Computed values

Calculations on Co8Li3ZnGe4 (space group I4/mmm) with HSE06 yield a calculated E_gap of 0.0 eV. Calculations on Y2FeRu3As2P2 (space group C2) with LDA yield a calculated E_gap of 0.0 eV. With HISS, we obtain for Ga2Al3O8 (space group C2/m) a calculated E_gap of 0.0 eV. Calculations on Sr3CaCd4P6 (space group Cm) with r2SCAN yield a calculated E_gap of 0.7 eV. Calculations on Zn2HgBiI3 (space group Pm) with r2SCAN yield a calculated E_gap of 0.7 eV. With HSE06, we obtain for TiMo2Ge6 (space group C222) a calculated E_gap of 0.0 eV. With vdW-DF3-opt2, we obtain for a (101)-oriented surface of BiNbO4 (bismuth niobate) (space group I41/a) (film 9.6 angstroms in thickness) a calculated E_gap of 3.2 eV. In the lab, bulk BiNbO4 (phase not stated) shows a band gap of 2.6 eV. With HSE06, we obtain for a (010)-oriented surface of Zr2Pt2Ga (space group C2/c) (film 5.6 angstroms in thickness) a calculated E_gap of 0.0 eV. With HISS, we obtain for a (11-20)-oriented surface of K2Na2HgAs2 (space group R-3m) (film 8.0 angstroms in thickness) a calculated E_gap of 1.1 eV. With vdW-DF-cx, we obtain for Pb4SnSe4Te (space group Cm) a calculated E_gap of 0.4 eV. As measured, Pb4SnSe4Te (alloy, Fm-3m) has a band gap of 0.14 eV (300 K, handbook value). Calculations on a (010)-oriented surface of Cs2TlSb (space group Imm2) (film 9.4 angstroms in thickness) with HSE06 yield a calculated E_gap of 0.3 eV. With HSEsol, we obtain for SrLaIr2Ga2 (space group P-3m1) a calculated E_gap of 0.0 eV. With HSE06, we obtain for Lu4Co2Sn5 (space group C2/m) a calculated E_gap of 0.0 eV. Calculations on a (110)-oriented surface of TiTaMo2 (space group P4mm) (film 4.4 angstroms in thickness) with mBEEF yield a calculated E_gap of 0.0 eV. With HSE06, we obtain for a (10-11)-oriented surface of V7W6 (space group R-3m) (film 4.2 angstroms in thickness) a calculated E_gap of 0.0 eV. With HSE06, we obtain for the (100) surface of alpha-Sr2VO4 (space group I4/mmm) (5.7 Å film) a calculated E_gap of 0.0 eV. As measured, Sr2VO4 (I4/mmm) has a band gap of 0.2 eV (film, optical conductivity). Calculations on Cs2GeBr6 (space group Fm-3m) with HSE06 yield a calculated E_gap of 2.2 eV. Calculations on CaMgAgAu4 (space group I-4m2) with BEEF-vdW yield a calculated E_gap of 0.0 eV. With SCAN, we obtain for the (010) surface of LiTaO3 (space group Cmcm) (3.8 Å film) a calculated E_gap of 0.0 eV. As measured, bulk LiTaO3 (R3c) has a band gap of 4.7 eV. Calculations on a (110)-oriented surface of Cu2SiO3 (space group Cmc21) (film 14.0 angstroms in thickness) with HSE06 yield a calculated E_gap of 2.6 eV. With r2SCAN, we obtain for a (11-20)-oriented surface of Y2TeS (space group R3m) (film 9.9 angstroms in thickness) a calculated E_gap of 0.0 eV. Calculations on a 2D slab of Lu2CAt2 (space group P-3m1) (3-layer stack) with OFR2 yield a calculated E_gap of 0.2 eV. Calculations on a sheet of BiSbSeTe2 (space group Cm) (2 layers) with HSE06+D3(BJ) yield a calculated E_gap of 0.8 eV. Calculations on a (101)-oriented surface of Ba5Mg4In4 (space group C2/m) (film 14.1 angstroms in thickness) with HSE06 yield a calculated E_gap of 0.0 eV. Calculations on the (010) surface of HgZnS2 (space group Pmn21) (8.0 Å film) with r2SCAN yield a calculated E_gap of 1.7 eV. With HSE06, we obtain for a (010)-oriented surface of Co6Al5Ge (space group Cmmm) (film 6.0 angstroms in thickness) a calculated E_gap of 0.0 eV. With HSE06, we obtain for a (10-10)-oriented surface of AuNiBi2 (space group P-3m1) (film 11.3 angstroms in thickness) a calculated E_gap of 0.0 eV. With HSE06, we obtain for RbNaHgF6 (space group P312) (remark: doubtful: the cells may differ in a second way, such as a distortion that only some of them made, so their differences needn't come from the stated change) a calculated E_gap of 0.0 eV. With HSE06, we obtain for CsRbNa4AsP (space group C2) a calculated E_gap of 0.7 eV. Calculations on Ti5CrRh4 (space group P4/mmm) with r2SCAN yield a calculated E_gap of 0.0 eV. With HISS+SOC, we obtain for a (110)-oriented surface of MoPtPdNi (space group P4mm) (film 5.7 angstroms in thickness) a calculated E_gap of 0.0 eV. With HSE06, we obtain for a (101)-oriented surface of BaCu2P2 (space group I4/mmm) (film 11.3 angstroms in thickness) a calculated E_gap of 0.0 eV.